Simulation summary

Q: What does DFT-PBEsol give for YCrO3 in Pnma (+1.6% uniaxial strain along [100]) (remark: not the ground state)?
A: The volume is 10.8 Å³/atom.

Q: What does r²SCAN+D3(BJ)+SOC give for PdAu4Ag3 in I4/mmm (-1.2% biaxial strain in the (001) plane)?
A: The volume is 16.5 Å³/atom.

Q: What does rev-vdW-DF2 give for HfZrTiSe6 in P312 ((0001) in-plane biaxial strain of +1%)?
A: The volume is 24.2 Å³/atom.

Task: estimate the r²SCAN+D3(BJ) result for SnTaVS6 in P-31m (remark: not the ground state; doubtful).
Answer: volume 20.5 Å³/atom

Q: What does PET-OMAD-S (machine-learned potential) give for Ba2CuP2 in Cmc21?
A: The volume is 28.3 Å³/atom.

Q: What does hybrid DFT (HSE06) give for CsLaSTe in R3m?
A: The volume is 37.7 Å³/atom.

Q: What does PET-OMat-S+D3(BJ) (machine-learned potential) give for bismuthinite (Bi2S3) in Pnma?
A: The volume is 24.2 Å³/atom.
Experimentally, Bi2S3 (Pnma) has a volume of 24.91 Å³/atom (diffraction).

Q: What does BEEF-vdW give for SrTa2O6 in C2/m (+1.5% biaxial strain in the (100) plane)?
A: The volume is 15.6 Å³/atom.
Measurements on unstrained SrTa2O6 (Pnma) find a volume of 13.12 Å³/atom (diffraction).

Q: What does DFT-PBEsol give for TlNa2AgO2 in I4/mmm?
A: The volume is 16.7 Å³/atom.

Task: estimate the SevenNet-l3i5 (machine-learned potential) result for PtSi4 in Ccce.
Answer: volume 15.8 Å³/atom

Q: What does DFT (r2SCAN) give for Li2GeF6 in R3?
A: The volume is 10.5 Å³/atom.
In the lab, Li2GeF6 (P321) shows a volume of 10.48 Å³/atom (diffraction).

Q: What does hybrid DFT (HSE06) give for ScIrRuB2 in I-4m2?
A: The volume is 12.2 Å³/atom.

Task: estimate the DFT (r2SCAN) result for TaWS5 in C2/c.
Answer: volume 21.5 Å³/atom

Q: What does DFT (r2SCAN) give for LiSe8 in Cm?
A: The volume is 30.7 Å³/atom.

Task: estimate the MACE-MPA-0 (machine-learned potential) result for Sr2CaGa2As4 in C2/m ((001) in-plane biaxial strain of -2.4%).
Answer: volume 24.9 Å³/atom

Task: estimate the hybrid DFT (HSE06) result for Pb4Zr3O10 in I4/mmm.
Answer: volume 14.8 Å³/atom

Q: What does DFT-PBEsol give for Zn2GeSnAs4 in I-42m?
A: The volume is 23.7 Å³/atom.

Task: estimate the rev-vdW-DF2 result for W3SSe5 in Cm.
Answer: volume 20.2 Å³/atom

Q: What does PET-OMat-S+D3(BJ) (machine-learned potential) give for Sc6WO12 in R-3 (P = 4.5 GPa)?
A: The volume is 11.2 Å³/atom.
In the lab, Sc6WO12 (R-3) at ambient pressure shows a volume of 11.64 Å³/atom (diffraction).

Q: What does DFT (r2SCAN) give for Cd4ZnHgSe5Te in Cm?
A: The volume is 28.9 Å³/atom.

Q: What does DFT (r2SCAN) give for Rb3KZn2Pb2 in Pm?
A: The volume is 39.5 Å³/atom.

Task: estimate the rev-vdW-DF2 result for InB3N2P2 in Pmm2 ((010) in-plane biaxial strain of +1.5%).
Answer: volume 14.5 Å³/atom

Q: What does EAM (force field) give for Co4Cu5Ni in P2/m?
A: The volume is 11.4 Å³/atom.

Q: What does MS1 give for wurtzite BeO in P63mc (-1.2% axial strain in the [1-100] direction)?
A: The volume is 6.8 Å³/atom.
Experimentally, unstrained BeO (P63mc) has a volume of 6.90 Å³/atom (diffraction).